First-principles data

crystal  symmetry  system  experiment  functional  remark  result
Li3Ga  Fm-3m  -0.5% uniaxial deformation along [111]  -  MACE-MPA-0 (machine-learned potential)  -  E_strained − E_unstrained 0.074 meV atom⁻¹; uniaxial stress (+ tensile, − compressive) -0.295 GPa
MgZnO2  Pmn21  -3% uniaxial strain along [010], other dimensions held  -  rigid-ion Morse (force field)  -  E_strained − E_unstrained 6.469 meV atom⁻¹; uniaxial stress (+ tensile, − compressive) -5.895 GPa
Mg3Zn2O5  R-3m  -3% [1-100] uniaxial strain, lateral dimensions fixed  -  rigid-ion Morse (force field)  -  E_strained − E_unstrained 8.947 meV atom⁻¹; uniaxial stress (+ tensile, − compressive) -10.58 GPa
HfSeTe  C2/m  -  -  PBE+D3(BJ)  -  mean atomic volume 27 Å³/atom
Al2AsSb  P-4m2  -  -  DFT-PBEsol  -  theoretical density 4.018 g/cm³; average nearest-neighbor distance 2.532 Å; unit-cell edge length a 4.183 Å; c 5.922 Å; mean bond length between the As site and its 4 nearest neighbours 2.500 Å
Bi3Sb3Se2STe6  -  atomically thin sheet, in-plane uniaxial ε = +4.5%, ⊥ shortest lattice translation  -  DFT-PBE  doubtful  electron affinity χ 5.1 eV
SnSeTe  -  sheet  -  DFT-PBE  without LO-TO splitting  highest-frequency Γ mode without LO–TO splitting 186 cm⁻¹
GeBr4  P-43m  +4.5% biaxial strain in the (001) plane, other dimensions held  -  r²SCAN+D3(BJ)  -  calculated smallest direct gap 2.993 eV
In2Sb2Se3Te3  Imm2  -  -  PET-MAD-S 1.6 (machine-learned potential)  without LO-TO splitting  highest-frequency Γ mode without LO–TO splitting 159 cm⁻¹
GeBiGaS4  I-4m2  -  -  DFT-PBE  doubtful  average DOS within approximately ±0.2 eV of the Fermi level 0.088 states/eV per atom
ZnHgTe2  P4/mmm  -  -  DFT-r2SCAN  doubtful  mean atomic volume 26 Å³/atom
tetragonal BaTiO3  P4mm  -  highest zone-centre phonon 515 cm⁻¹ (single crystal, Raman)  DFT (LDA)  without LO-TO splitting  highest-frequency Γ mode without LO–TO splitting 508 cm⁻¹
CoPdSn4  P4/mmm  -  -  RPBE  -  formation energy -0.1 eV per atom
Cs3Rb3O2Br2  Fmmm  under biaxial strain of +1.5% in the (001) plane  -  SevenNet-l3i5 (machine-learned potential)  -  E_strained − E_unstrained 1.707 meV atom⁻¹; ⟨σ∥⟩ (tension positive) 0.464 GPa
Sb2Ga3N5  R3m  -  -  PET-OMat-S (machine-learned potential)  without LO-TO splitting  highest-frequency Γ mode without LO–TO splitting 654 cm⁻¹
Sr2MnTi2O7  P-421m  -  -  PBE+U  -  maximum site-projected spin moment 4.540 μB
Co2Pd  P-3m1  under biaxial strain of -3% in the (0001) plane  -  MEAM (force field)  -  mean atomic volume 12 Å³/atom
Ti2HfC3  I4/mmm  -  -  DFT-PBE  -  average DOS within approximately ±0.2 eV of the Fermi level 0.143 states/eV per atom
Ge2SnN4  R3m  -  -  PET-OMAD-S (machine-learned potential)  -  C44 125.2 GPa; Poisson's ratio (Voigt–Reuss–Hill average) 0.226; empirically estimated Vickers hardness 20.20 GPa; speed of sound (longitudinal, polycrystalline) 7.420 km/s; transverse elastic wave velocity in the polycrystal 4.415 km/s; ΘD (elastic) 653.1 K
MoFe2B4  Immm  -  -  DFT-PBEsol  -  average DOS within approximately ±0.2 eV of the Fermi level 0.537 states/eV per atom; spin polarisation of the electronic states near the Fermi level -62.44 %; maximum site-projected spin moment 0.717 μB
PtS2  P-3m1  -  -  r²SCAN+rVV10  doubtful: it relaxed to a cell whose proportions differ from the given one's by over 8%  lowest optical phonon frequency at Γ (imaginary shown as negative) 304.3 cm⁻¹
Cd8S4Se3Te  P3m1  -  -  MACE-MPA-0 (machine-learned potential)  without LO-TO splitting  highest-frequency Γ mode without LO–TO splitting 264 cm⁻¹
Mo3SSe3Te2  -  atomically thin sheet, +1% in-plane biaxial strain  -  Stillinger-Weber (force field)  -  E_strained − E_unstrained 2.401 meV atom⁻¹; mean in-plane 2D stress (positive = tensile) 1.146 N/m
YCuOS  Pmm2  +2.4% biaxial strain in the (001) plane, other dimensions held  -  DFT-PBEsol  -  E_strained − E_unstrained 14.49 meV atom⁻¹